Simulation summary

Crystal  Space group  System  Theory  Remark  Result  observed
TiWS2Se2  No. 8  freestanding sheet, layer number N = 1  PBE+D3(BJ)  -  cleavage energy 0.56 J/m²  -
GaAlInN3  P3m1  (11-20) surface, 9.1 Å film  LDA  doubtful: it includes the strain energy of another functional's geometry  surface energy 1.66 J/m²  -
ZrHfS3Se  No. 156  Bi_S (site 3 of 3), on 1 of 12 sublattice sites  r2SCAN+D3(BJ)  -  calculated widest gap near the Fermi level 0.222 eV; calculated gap between filled and empty levels 0.000 eV  -
Sn2Ge2SeS7  -  freestanding sheet  PBE  -  calculated band gap 0.86 eV  -
Ga2AlAs2Sb  P3m1  Cd substituting for Al, 1 in 4  PET-MAD-S 1.6 (machine-learned potential)  -  substitution energy 0.81 eV  -
rock-salt LaSb  No. 225  -  PBE  -  volume 35.1 Å³ per atom  volume = 34.17 Å³/atom (diffraction)
L10 FeNi(110) surface  No. 123  3.5 Å thick film  LDA  -  work function 4.72 eV  -
NbWS4  Pm  -  PBE+D3(BJ)  -  formation energy -1.06 eV per atom  -
In2Ga2Se3Te  P3m1  Sn substituting for Ga (site 2 of 2), 1 in 8  optB86b-vdW  doubtful  net spin moment of the cell 0.415 μB; largest spin moment on one atom 0.076 μB  -
NbVO4  No. 51  -  CHGNet 0.3.0 (machine-learned potential)  doubtful: it relaxed to a cell whose proportions differ from the given one's by over 8%  volume 19.1 Å³ per atom  -
B3 HfN  -  -  PBE  -  density of states within about 0.4 eV of the Fermi level 0.341 states/eV per atom  -
MgCdHg3S5  Imm2  (100) surface, 8.3 Å film  PBE0  -  electron affinity 4.02 eV  -
SnZnLi2Se4  No. 82  Fe_Zn, on 1 of 4 sublattice sites  PBE  -  substitution energy 1.28 eV  -
Al2GaInO6  No. 146  -  PBE  -  lattice constant a 5.053 Å; lattice constant c 13.72 Å  -
Zr4N4Cl3Br  -  freestanding sheet  PBEsol  doubtful  ionization potential 6.50 eV  -
ordered Zr0.5Ti0.5O2(001) surface  No. 13  12.7 Å thick film  r2SCAN  doubtful: it includes the strain energy of another functional's geometry  surface energy 1.15 J/m²  -
ZnAu  No. 194  -  SevenNet-l3i5 (machine-learned potential)  -  volume 19.3 Å³ per atom  ZnAu (Pm-3m): volume = 15.58 Å³/atom (diffraction)
orthorhombic PbCl2  -  -  optB86b-vdW  -  calculated band gap 3.83 eV  band gap = 4.86 eV (probably a direct gap, at an unstated temperature, from optical spectra, on microcrystals embedded in NaCl)
InP(110) surface  -  16.7 Å thick film  HSE06@PBE  -  electron affinity 3.91 eV  electron affinity = 4.38 eV (single crystal, (110) face, photoelectric threshold minus gap)
ordered Sn1.5Ge0.5C(11-20) surface  No. 156  7.5 Å thick film  r2SCAN  doubtful: it includes the strain energy of another functional's geometry  surface energy 0.86 J/m²  -
CoLaSi(100) surface  No. 129  10.1 Å thick film  PBE  -  work function 2.95 eV  CoLaSi (P4/nmm): work function = 2.7 eV
ZnGeBr6  No. 146  freestanding sheet, 3-layer-thick film  HSE06@PBE  -  calculated band gap 2.39 eV  -
InGa2As3  Imm2  (100) surface, 6.1 Å film  LDA  -  surface energy 0.77 J/m²  -
Al2ScLaO6  No. 44  -  MACE-MPA-0+D3(BJ) (machine-learned potential)  -  volume 10.3 Å³ per atom  -